Computed values

1. B1 MgO, +3% biaxial strain in the (111) plane: PET-OMat-S+D3(BJ) (machine-learned potential) strain energy Es 19.25 meV per atom, average in-plane stress (σxx + σyy)/2 (tensile > 0) 10.58 GPa
2. α-Zr (space group P63/mmc): LDA mean atomic volume 21.8 Å3/atom; vs measured: volume = 23.28 Å³/atom (diffraction)
3. tetragonal GaCuBSe4 (space group I-4, No. 82): MACE-MPA-0 (machine-learned potential) mean atomic volume 21.0 Å3/atom
4. orthorhombic MoTi3N2 (space group C222, No. 21): PBE D(E) averaged from about 0.4 eV below to about 0.4 eV above EF 0.683 states/eV per atom, energy relative to the Imm2 ordering 7.223 meV per atom
5. monoclinic Cu5Ni3 (space group P2/m, No. 10), +0.75% biaxial strain in the (010) plane: SevenNet-0 (machine-learned potential) strain energy Es 0.769 meV per atom, average in-plane stress (σxx + σyy)/2 (tensile > 0) 1.447 GPa
6. Fe3Co2Ni (space group P4/mmm): EAM (force field) mean atomic volume 11.4 Å3/atom
7. monoclinic ordered In0.5Sc0.5N (space group Cm, No. 8): PBEsol mean atomic volume 14.7 Å3/atom
8. κ-carbide AlFe3C, +1.5% uniaxial strain along [001]: PET-OMat-S (machine-learned potential) strain energy Es 2.834 meV per atom, uniaxial stress σ (positive in tension) 5.724 GPa
9. monoclinic Ga3CoBa2O8 (space group P2_1, No. 4): r2SCAN magnetization M 0.00 μB/atom
10. VCoSi (space group F-43m), +2% biaxial strain in the (001) plane: PBEsol (remark: without LO-TO splitting) highest-frequency Γ mode without LO–TO splitting 374 cm^-1
11. hexagonal In2CuGeO6 (space group P-6m2, No. 187), -3% biaxial strain in the (11-20) plane: LDA cell parameter a 3.370 Å, lattice parameter c 11.05 Å, crystal density 6.781 g cm⁻³, mean distance to the closest neighbouring atom 1.892 Å, min. In–1NN distance 2.086 Å, maximum first-shell In–neighbour separation r_max 2.374 Å
12. B4 ZnO, +1.5% uniaxial strain along [11-20]: PBE (remark: without LO-TO splitting) highest-frequency Γ mode without LO–TO splitting 507 cm^-1; vs measured: ZnO (P63mc): highest zone-centre phonon = 552 cm⁻¹ (the silent B1 mode, at 10 K, by inelastic neutron scattering, on a single crystal)